First-principles data

Zr2Se (P4/nmm) | DFT (r2SCAN) | volume: 21.6 Å³/atom [expt.: Zr2Se (Pnnm): volume 19.98 Å³/atom (diffraction)]
Sc8RuPd5CuAu (P4/nmm) | DFT (r2SCAN) | largest site-resolved magnetic moment: 0.35 μ_B | saturation magnetisation μ_0M_s: 0.03 T | modulus of the electron spin polarization P(EF): 2 % | E(lowest non-FM order) − E(FM): 22 meV per magnetic atom